First-principles data

When α-MgCl2 (R-3m, rhombohedral) is calculated with GLLB-SC, the average electron effective mass is 0.41 m0.
We ran r2SCAN meta-GGA on the (10-10) surface of RuNiSi (P-62m, hexagonal) (11.5 Å thick film) and found that its density of states N(E) averaged over approximately EF ± 0.2 eV is 0.931 states/eV per atom.
When GeSi11 (P3m1) is calculated with GGA-PBEsol, the a is 3.846 Å and the unit-cell edge length c is 19.05 Å.
When GaInO3 (R32, rhombohedral) is calculated with AM05 (remark: doubtful: it includes the strain energy of another functional's geometry), the ΔHf is -1.67 eV/atom.
We ran GGA-PBE on a neutral missing F atom in RbBiF6 (R-3, rhombohedral) (biaxial ε∥ = +2% on (0001), 24 atoms/cell) and found that its total spin magnetic moment of the cell is 1 μ_B and its largest local magnetic moment (spin contribution) is 0.170 μ_B.
When the (001) surface of C49 TiSi2 (10.7 Å thick film) is calculated with GGA-PBE (remark: doubtful: it includes the strain energy of another functional's geometry), the surface energy γ is 1.55 J/m2.
We ran PET-OMat-S (machine-learned potential) on IrCoCdSi (P4mm, tetragonal) and found that its K0 is 165 GPa.
We ran r2SCAN+SOC on the (11-20) surface of NbWCN (P3m1) (4.4 Å film) and found that its density of states N(E) averaged over approximately EF ± 0.2 eV is 0.723 states/eV per atom.
When WNbVMoO10 (Pmm2, orthorhombic) is calculated with CHGNet 0.3.0 (machine-learned potential), the largest normal-mode wavenumber at the simulation cell's Brillouin-zone center is 811.3 1/cm.
When the (110) surface of CsCl-type TiFe (16.5 Å thick film) is calculated with GGA-PBEsol, the surface energy γ is 2.81 J/m2.
When ZrMoTe4 (P-6m2, hexagonal) is calculated with r2SCAN+SOC, the density of states N(E) averaged over approximately EF ± 0.4 eV is 0.325 states/eV per atom.
When the (001) surface of rock-salt CaSe (Fm-3m, cubic) (14.7 Å thick film) is calculated with PBE+D3, the E_vac − E_CBM is 2.54 eV. When CaSe (Fm-3m) is measured, the electron affinity is 2.32 eV (temperature dependence of conductivity and thermionic emission).
When the (11-20) surface of Bi4Te2Se (R-3m, rhombohedral) (8.8 Å thick film) is calculated with GGA-PBE (remark: doubtful: it includes the strain energy of another functional's geometry), the surface energy γ is 0.45 J/m2.
When In substituting for Ga in GaP (R-3m, rhombohedral) (substitution level 1/26) is calculated with r2SCAN+D3(BJ), the substitution energy E_sub is 0.48 eV.
We ran GGA-PBE on the (110) surface of zinc-blende GaN (7.9 Å thick film) and found that its calculated lowest direct band-gap energy E_dir is 1.734 eV. In experiments on bulk GaN (zincblende, F-43m), the band gap is 3.28 eV (0 K).
When Ta3In5 (Im-3m) is calculated with GGA-PBE, the density of states N(E) averaged over approximately EF ± 0.4 eV is 0.827 states/eV per atom.
When CsAlSO (Imma, orthorhombic) is calculated with MACE-MPA-0 (machine-learned potential), the K0 is 44 GPa.
We ran revTPSS on chalcopyrite AgGaS2 (I-42d, tetragonal) and found that its calculated band gap is 1.16 eV. Experimentally, it has a band gap of 2.7 eV.
When a (11-20)-cut slab of HfNbC2 (thickness ≈ 8 Å, indexed as {110} in the underlying cubic cell, V substituted for the outermost Nb) is calculated with GGA-PBE, the mean NN distance is 2.128 Å, the vertical height h between the lowest and highest atoms is 6.332 Å and the nearest-neighbor distance between a substituted site and the rest of the film is 1.990 Å.
We ran PBE+D3(BJ) on ordered Cd0.75Hg0.25Se (Pm, monoclinic) (remark: doubtful: it includes the strain energy of another functional's geometry) and found that its ΔHf is -0.43 eV/atom.
When the (001) surface of FeMoGe2 (P21, monoclinic) (9.8 Å thick film) is calculated with GGA-PBE, the mean NN distance is 2.403 Å, the z_max − z_min of the slab's atomic positions is 9.612 Å and the min. internuclear distance is 2.260 Å.
We ran WC on MnPdNiAl (P4mm) and found that its density of states N(E) averaged over approximately EF ± 0.2 eV is 0.525 states/eV per atom, its mean magnitude of the group velocity on the Fermi surface is 5.065 10⁵ m/s, its spin polarisation in the vicinity of the Fermi level is -27.41 % and its largest local magnetic moment (spin contribution) is 3.883 μ_B.
When the neutral H interstitial in InBP2 (R3m, rhombohedral) (28 atoms per supercell, pure elements as reference) is calculated with SCAN (remark: doubtful: it includes the strain energy of another functional's geometry), the defect formation energy is -0.14 eV.
When Si5CGe4 (R3m, rhombohedral) is calculated with GGA-PBEsol, the calculated band gap is 0.00 eV.
When W substituting for Ti in Hf2TiCN2 (I4mm, tetragonal) (substitution level 1/5) is calculated with PW91, the density of states N(E) averaged over approximately EF ± 0.4 eV is 0.310 states/eV per atom.
When Ba substituting for La (next to 2 C) in La6In2CO (P4/mmm) (8.33% Ba) is calculated with GGA-PBE, the a is 5.199 Å, the unit-cell edge length c is 10.43 Å, the average bond length at the dopant site (2 nearest neighbors) is 2.815 Å and the per-atom volume change ΔV/V0 is 1.781 %.
We ran GGA-PBEsol on Si2Ge3C7 (Cm, monoclinic) and found that its density of states N(E) averaged over approximately EF ± 0.4 eV is 0.135 states/eV per atom.
We ran GGA-PBE on NiCuAl (Imm2, orthorhombic) and found that its ΔHf is -0.35 eV/atom.
We ran DFT-LDA on ordered Si0.375Ge0.625 (P-43m, cubic) and found that its average volume per atom is 21.2 Å^3/atom.
We ran MACE-MPA-0 (machine-learned potential) on the (11-20) surface of CoAgCu (P3m1, trigonal) (5.3 Å thick film) (remark: not the ground state) and found that its surface energy γ is 1.15 J/m2.
We ran GGA-PBEsol on a neutral missing Na atom (13-fold site) in Na2Cu4S3 (C2/m, monoclinic) (36 atoms per supercell) (remark: doubtful: it relaxed to a cell whose proportions differ from the given one's by over 8%) and found that its calculated highest occupied to lowest unoccupied eigenvalue gap is 0.000 eV.
We ran MACE-MPA-0 (machine-learned potential) on Pd5PtGa2 (I4/mmm) and found that its ΔHf is -0.46 eV/atom.